MgPbB₄C₄ [P2/m] | SevenNet-0 (machine-learned potential) | cell volume per atom: 11.6 Å^3/atom
Al₄NPAs₂ [R3m], 6 GPa | PET-OMAD-S (machine-learned potential) | cell volume per atom: 17.8 Å^3/atom
PbHgTe₂ [P-4m2] | MACE-MPA-0 (machine-learned potential) | cell volume per atom: 43.3 Å^3/atom
TaAl₃ [I4/mmm] | optB86b-vdW | cell volume per atom: 15.8 Å^3/atom
Ti₂IrCu [P4/mmm] | DFT-PBE | cell volume per atom: 14.7 Å^3/atom
VSn2S6 [P-3m1], -1.5% uniaxial strain along [0001] | rev-vdW-DF2 | cell volume per atom: 20.9 Å^3/atom
Dy₂Mn₃Sb₃O₁₄ [C2/m] | PBE+U | cell volume per atom: 12.5 Å^3/atom
SrPbTi₂O₆ [I-42m] | DFT-PBEsol | cell volume per atom: 11.9 Å^3/atom
tetragonal YNbO₄, 5 GPa | PET-OMat-S (machine-learned potential) | cell volume per atom: 12.3 Å^3/atom; vs observed: YNbO4 (C2/c) at ambient pressure: volume = 12.22 Å³/atom (diffraction)
CoAu2Cu [C2/m], at 3 GPa | EAM (force field) | cell volume per atom: 14.1 Å^3/atom
Ge₂NF [Aem2], 1.5 GPa | rev-vdW-DF2 | cell volume per atom: 14.4 Å^3/atom
InAl₂PAs₂ [I-4m2], 0.5 GPa | SevenNet-0 (machine-learned potential) | cell volume per atom: 24.1 Å^3/atom
HfMoC2O8 [I-4m2], at 1.5 GPa | DFT-PBEsol | cell volume per atom: 9.0 Å^3/atom
HfW₃Si₃Ge [Pm] | MACE-MPA-0 (machine-learned potential) | cell volume per atom: 15.2 Å^3/atom
InGaAl₂O₆ [R3], (10-10) plane strained biaxially by -1.2% | MACE-MPA-0 (machine-learned potential) | cell volume per atom: 9.9 Å^3/atom
CsPbBr₂I [Imma], ordered, space group Imma | DFT-PBEsol | cell volume per atom: 43.1 Å^3/atom
ZnSiN₂ [P-6m2], 2 GPa | rev-vdW-DF2 | cell volume per atom: 11.7 Å^3/atom
cubic perovskite PbSnO₃ [Pm-3m], +2% uniaxial deformation along [001] | DFT-PBEsol | cell volume per atom: 13.7 Å^3/atom; vs observed: unstrained PbSnO3 (Fd-3m): volume = 15.39 Å³/atom (diffraction)
L11 PtAg | DFT-r2SCAN | cell volume per atom: 16.1 Å^3/atom
TaSeS [P-6m2] | rev-vdW-DF2 | cell volume per atom: 21.0 Å^3/atom
Na2TaSbO6 [R-3] | SevenNet-l3i5 (machine-learned potential) | cell volume per atom: 12.0 Å^3/atom
CuInO2 [P4mm] | SCAN | cell volume per atom: 12.3 Å^3/atom; vs observed: CuInO2 (R-3m): volume = 13.60 Å³/atom (diffraction)
ordered NiAs₀.₅Sb₀.₅ [P-6m2], 6 GPa | SevenNet-l3i5 (machine-learned potential) | cell volume per atom: 15.4 Å^3/atom
ScGa3N4 [Pm-3m], +0.5% biaxial strain in the (110) plane | DFT-PBEsol | cell volume per atom: 10.1 Å^3/atom
Al2S3 [R-3c], +3% biaxial strain in the (0001) plane | DFT-PBE | cell volume per atom: 18.3 Å^3/atom
InB₃N₄ [Imm2] | optB88-vdW | cell volume per atom: 11.7 Å^3/atom
fluorite-type SnO₂ | DFT-PBEsol | cell volume per atom: 11.3 Å^3/atom; vs observed: SnO2 (P42/mnm): volume = 11.92 Å³/atom (diffraction)
TiCoSi [P-62m] | DFT-PBE | cell volume per atom: 13.0 Å^3/atom
ordered Ge₀.₁₂₅Si₀.₈₇₅ [Cm], 1.5 GPa | GFN1-xTB (tight binding) | cell volume per atom: 21.9 Å^3/atom
NiO [R-3m], (0001) plane strained biaxially by +1.5% | PET-OMat-S (machine-learned potential) | cell volume per atom: 9.6 Å^3/atom; vs observed: unstrained NiO (Fm-3m): volume = 9.11 Å³/atom (diffraction)
MoSn₂S₃Se₃ [Cm] | r2SCAN+rVV10 | cell volume per atom: 23.7 Å^3/atom
ordered Sc₀.₈In₀.₂N [R-3m], +1.5% uniaxial deformation along [11-20] | PET-MAD-S 1.6 (machine-learned potential) | cell volume per atom: 11.6 Å^3/atom